Q: What does PBEsol give for TaMo2 [I4/mmm]?
A: The Debye temperature derived from elastic moduli is 397.0 K.

Experimentally, unstrained NbN (Fm-3m) has a band gap of 0 eV (a metal, no gap).
Q: What does PBEsol give for delta′-NbN [P63/mmc] (+2.4% biaxial strain in the (0001) plane)?
A: The calculated band gap is 0.00 eV.

Q: What does PBEsol give for Nb2TaCN2 [P3m1] (remark: without LO-TO splitting)?
A: The highest Γ-point phonon frequency is 684 cm-1.

Experiment gives unstrained LiCoO2 (rhombohedral layered, R-3m) a highest zone-centre phonon of 595 cm⁻¹ (Raman spectroscopy).
Q: What does PBEsol give for layered LiCoO2 [R-3m] (+2.4% biaxial strain in the (0001) plane) (remark: without LO-TO splitting)?
A: The highest Γ-point phonon frequency is 567 cm-1.

Q: What does PBEsol give for In3BSb4 [P-43m]?
A: The cell volume per atom is 29.8 Å³ per atom.

Q: What does PBEsol give for LaAl2As2 [P-3m1] (remark: without LO-TO splitting)?
A: The highest Γ-point phonon frequency is 292 cm-1.

Task: estimate the PBE result for delafossite CuAlO2 [R-3m] (+1% biaxial strain in the (0001) plane).
Answer: calculated band gap 1.79 eV

Q: What does PBEsol give for zinc-blende InP [F-43m] (+2% uniaxial strain along [111])?
A: The minimum optical phonon frequency ω_min at the Γ point (imaginary modes negative) is 288.4 cm-1.

Q: What does SevenNet-0 (machine-learned potential) give for HfNbC2 [R-3m]?
A: The minimum optical phonon frequency ω_min at the Γ point (imaginary modes negative) is 118.0 cm-1.

Task: estimate the PBEsol result for A15 Cr3Ge.
Answer: ΔE_f -0.17 eV per atom

Task: estimate the PBEsol result for CdMgSe2 [P3m1].
Answer: Hill shear modulus 14.42 GPa, E_VRH 39.45 GPa, elastic constant C11 70.74 GPa, elastic constant C12 42.86 GPa and elastic constant C13 36.22 GPa

Q: What does PET-OMat-S (machine-learned potential) give for ordered Ga0.5Al0.5Sb [P-4m2]?
A: The cell volume per atom is 30.1 Å³ per atom.

Experimentally, unstrained Mg2SiO4 (Pnma) has an optical gap of 8.4 eV (optical absorption and reflectivity).
Task: estimate the WC result for spinel magnesium orthosilicate (+2.4% uniaxial strain along [001]).
Answer: calculated band gap 4.67 eV

Task: estimate the PBEsol result for infinite-layer CaCuO2 (at 10 GPa).
Answer: electrical resistivity at 300 K 4.9 uOhm cm

Task: estimate the r2SCAN result for LaRh3B [Pm-3m].
Answer: electronic density of states near the Fermi level (within about 0.2 eV) 0.717 states/eV per atom

Experimentally, ZrSiO4 (zircon, I41/amd) has a bulk modulus of 227 GPa (single crystal, 298 K, assumed K' of 6.5; data considered anomalous, high-pressure X-ray diffraction).
Task: estimate the PET-OMAD-S (machine-learned potential) result for reidite (ZrSiO4) [I41/a].
Answer: bulk modulus 235 GPa